DFT (r2SCAN) gives Sn2GeAs2 (space group P-3m1) a cell volume per atom of 28.8 Å3/atom.
DFT (r2SCAN) gives orthorhombic KCaF3 (space group Pnma, no. 62) a cell volume per atom of 16.6 Å3/atom.
DFT (r2SCAN) predicts that FeNbMoO7 (space group R3) has a crystallographic density Dx of 3.03 g/cm^3 and a cohesive energy Ec of 5.88 eV/atom.
hybrid DFT (HSE06) predicts that orthorhombic RaI2 (space group Pnma, no. 62) has a calculated direct band gap of 4.40 eV.
DFT-PBE predicts that orthorhombic Na5AlO4 (space group Pmmn, no. 59) has a total magnetic moment per atom of 0.00 μ_B/atom.
r²SCAN+rVV10 gives rhombohedral TlCoBr3 (space group R-3c, no. 167) a calculated direct band gap of 1.59 eV.
DFT (r2SCAN) gives tetragonal KCuSe (space group I4/m, no. 87) a total magnetic moment per atom of 0.00 μ_B/atom.
r²SCAN+U gives monoclinic Nb2Mo3O14 (space group Cm, no. 8) a total magnetic moment per atom of 0.00 μ_B/atom.
hybrid DFT (HSE06) gives tetragonal BaZnF4 (space group I41/a, no. 88) a calculated E_gap of 7.54 eV.
DFT (r2SCAN) gives tetragonal Mn4GeS2 (space group I4/mmm, no. 139) a crystallographic density Dx of 4.36 g/cm^3, an energy relative to competing phases of 81 meV per atom and a cohesive energy Ec of 3.88 eV/atom.
DFT (r2SCAN) gives rhombohedral CaSc2Ni7Be2 (space group R-3m, no. 166) a crystallographic density Dx of 6.05 g/cm^3, a cohesive energy Ec of 4.57 eV/atom and an electronic density of states at the Fermi level N(EF) of 0.443 per eV per atom.
hybrid DFT (HSE06) gives Ca2ZnWO6 (space group R3) a calculated direct band gap of 4.95 eV, a crystallographic density Dx of 5.90 g/cm^3 and an energy relative to competing phases of 56 meV per atom.
r²SCAN+U linear response, Monte Carlo gives CrTiSiO5 (space group C2/c) (transition: Néel) a linear-response Néel temperature TN of 202 K.
PBE+U predicts that monoclinic CaCoSi2O6 (space group C2/c, no. 15) has a crystallographic density Dx of 3.61 g/cm^3.
DFT (r2SCAN) gives TiNi2Cu (space group P4/mmm) a formation energy from the elements of -0.20 eV/atom.
DFT-PBE gives cubic Na2NiCl6 (space group Fm-3m, no. 225) a cell volume per atom of 23.5 Å3/atom.
r²SCAN+rVV10 gives orthorhombic NaHg2O2I (space group Cccm, no. 66) a calculated E_gap of 1.76 eV.
DFT (r2SCAN) predicts that cubic NaPt2In (space group Fm-3m, no. 225) has a formation energy from the elements of -0.36 eV/atom.
DFT (r2SCAN) predicts that cubic LaMgCo4 (space group F-43m, no. 216) has a maximum local magnetic moment of 1.65 Bohr magnetons, a spontaneous magnetization of 0.68 T, a Fermi-level spin polarization magnitude of 77 % and an energy of the lowest non-ferromagnetic order relative to the ferromagnetic state of 20 meV per magnetic atom.
r²SCAN+rVV10 gives monoclinic Rh2AsSe3 (space group P21, no. 4) a cell volume per atom of 17.9 Å3/atom.
r²SCAN+rVV10 predicts that tetragonal Na2BaSnS4 (space group I-42m, no. 121) has a formation energy from the elements of -1.41 eV/atom.
r²SCAN+U+rVV10 predicts that tetragonal NbVF6 (space group I4/mmm, no. 139) has a total magnetic moment per atom of 0.00 μ_B/atom.
DFT-PBE gives NdPt3B (space group P4mm) a cell volume per atom of 16.7 Å3/atom. When it is measured, the volume is 16.06 Å³/atom (diffraction).
HSEsol gives triclinic AgZnSi3P5 (space group P1, no. 1) a formation energy from the elements of -0.24 eV/atom.